Simulation summary

Compound  Symmetry  Functional  Mean atomic volume [Å³ per atom]  observed
ordered In0.5Al0.5Sb  P-4m2  GGA-PBEsol  31.8  -
Fe2CoMn  P4/mmm  GGA-PBEsol  10.8  -
CaLaCd2  Fm-3m  PET-OMAD-S (machine-learned potential)  28.2  -
ordered Sr0.5Ca0.5TiO3  I-42m  rigid-ion Morse (force field)  11.7  -
PtPdGe2  Pmc21  PET-OMat-S (machine-learned potential)  16.7  -
ordered Cs1.5Rb0.5O  Pn-3m  MACE-MPA-0 (machine-learned potential)  30.8  -
Sr2ZnWO6  P21/c  PET-OMAD-S (machine-learned potential)  12.4  volume = 12.52 Å³/atom (diffraction)
ordered W0.5Mo0.5N  P3m1  DFT-LDA  11.4  -
CuO  P42/mmc  GGA-PBEsol  10.7  CuO (C2/c): volume = 10.13 Å³/atom (diffraction)
Sn3PbSe4  Pm-3m  GGA-PBE  28.3  -
ordered Ba0.5Sr0.25Ca0.25ZrO3  I4/mmm  r²SCAN  14.5  -
MoO3  Ama2  LDA+U  14.8  MoO3 (Pnma): volume = 12.69 Å³/atom (diffraction)
RuRhGa2  Fm-3m  MACE-MPA-0 (machine-learned potential)  13.9  -
Ti4C3N  Pm-3m  GGA-PBEsol  9.7  -
BaSr2PbO  P4/mmm  PBE+D3(BJ)  30.0  -
CsNC  Amm2  MACE-MPA-0 (machine-learned potential)  26.8  -
HgCdSTe  R3m  PET-OMat-S (machine-learned potential)  31.4  -
Mg2ZnCd3O6  Cm  SevenNet-l3i5 (machine-learned potential)  14.5  -
monoclinic Cu2GeS3  -  GGA-PBEsol  18.1  -
Hf2GeSiO8  I-4m2  MACE-MPA-0 (machine-learned potential)  11.4  -
Zn3SeS2  Imm2  Stillinger-Weber (force field)  21.0  -
Te  C2  PET-OMat-S+D3(BJ) (machine-learned potential)  32.7  Te (P3121): volume = 33.94 Å³/atom (diffraction)
Ga3AlAs4  Pm  PET-OMat-S (machine-learned potential)  23.7  -
ordered Mg0.5Zn0.5O  R-3m  DFT-LDA  9.2  -